At the r²SCAN level, Zr4Ir4Si3Ge (Pm) (ε_[100] = -1.5%, uniaxial) shows a N(E) within ~0.4 eV of EF of 0.512 states/eV per atom, a strain energy per atom of 3.128 meV per atom and a uniaxial stress (+ tensile, − compressive) of -4.022 GPa.
According to LDA, Zr2MnS4 (Fd-3m) (AFM, alternating (001) planes) has a N(E) within ~0.4 eV of EF of 0.567 states/eV per atom and a largest atomic spin magnetic moment of 3.608 μ_B.
According to rVV10, BaMn2Ge2 (I4/mmm) (magnetic ordering: ferromagnetic) has a N(E) within ~0.4 eV of EF of 0.644 states/eV per atom, a spin polarization near the Fermi level of -40.37 % and a largest atomic spin magnetic moment of 2.224 μ_B. Measurements on BaMn2Ge2 (I4/mmm) find an ordered moment of 3.6 μB (for Mn, 2 K, neutron diffraction).
At the optB88-vdW level, Hf2NbSnS8 (P2/m) (ε_[001] = +2%, uniaxial) shows a N(E) within ~0.4 eV of EF of 0.280 states/eV per atom.
At the BEEF-vdW level, FeRu2 (P21/m) shows a N(E) within ~0.4 eV of EF of 1.183 states/eV per atom and a largest atomic spin magnetic moment of 1.842 μ_B.
According to GGA-PBEsol, NbMo2Pt2Si6 (Cm) has a N(E) within ~0.4 eV of EF of 0.506 states/eV per atom.
According to HSE, Al2Ga2N2PAs (Pm) has a N(E) within ~0.4 eV of EF of 0.043 states/eV per atom.
According to HSE, ZrSn3S7Te (P3m1) (keeping the TiSn3S7Te lattice) has a N(E) within ~0.4 eV of EF of 0.134 states/eV per atom.
According to r2SCAN+rVV10, La5Si2O12 (C2/m) has a N(E) within ~0.4 eV of EF of 0.558 states/eV per atom.
At the r2SCAN+rVV10 level, Ni2CuAuSe8 (C2/m) (keeping the Ni2CuAuTe8 lattice) shows a N(E) within ~0.4 eV of EF of 0.490 states/eV per atom.
According to WC, MoCoPt2 (Pmm2) (moments aligned in the same direction) has a N(E) within ~0.4 eV of EF of 0.989 states/eV per atom, a spin polarization near the Fermi level of -21.66 % and a largest atomic spin magnetic moment of 1.683 μ_B.
According to WC, NbCo2 (P63/mmc) (ε_[0001] = -1.5%, uniaxial) has a N(E) within ~0.4 eV of EF of 1.437 states/eV per atom, a spin polarization near the Fermi level of -6.06 % and a largest atomic spin magnetic moment of 0.642 μ_B.